DFT results

PBEsol run on Mn1 Pd6 V1 (space group P4/mmm) finished: average volume per atom = 14.2 Å3/atom
N12 run on Al1 As4 Ga5 Sb2 (space group P3m1), ε_biax = -2.4% in the (0001) plane finished: average volume per atom = 23.5 Å3/atom
LDA run on Ag2 Se1 Sr1 Te1 (space group P3m1) finished: average volume per atom = 24.9 Å3/atom
LDA run on Ruddlesden-Popper K3Zn2F7 finished: average volume per atom = 13.6 Å3/atom; vs observed: volume = 14.54 Å³/atom (diffraction)
r²SCAN run on Ag5 Cu3 (space group Amm2) finished: average volume per atom = 15.2 Å3/atom
rMS-RPBEl run on Pt4 S1 (space group P-421c), at 10 GPa finished: average volume per atom = 14.3 Å3/atom
PBEsol run on Ruddlesden-Popper Ba2SnO4 (space group I4/mmm), +2% uniaxial strain parallel to [110] finished: average volume per atom = 16.4 Å3/atom; vs observed: unstrained Ba2SnO4 (I4/mmm): volume = 16.17 Å³/atom (diffraction)
BLYP run on vacancy-ordered double perovskite Rb2SnCl6 (space group Fm-3m) finished: average volume per atom = 33.6 Å3/atom; vs observed: volume = 28.94 Å³/atom (diffraction)
r²SCAN run on Ge3 O8 Pb1 (space group C2/m), +0.8% uniaxial strain parallel to [010] finished: average volume per atom = 10.4 Å3/atom
MACE-MPA-0 (machine-learned potential) run on Bi1 S1 Sc2 (space group R-3m) finished: average volume per atom = 21.9 Å3/atom
HSE06 run on Mg6Te5Se (space group C2/m), -2.4% uniaxial strain along [010] finished: average volume per atom = 24.7 Å3/atom
PET-OMat-S (machine-learned potential) run on In1 N8 Sc1 Y6 (space group P2/m), +0.8% uniaxial strain parallel to [100] finished: average volume per atom = 14.2 Å3/atom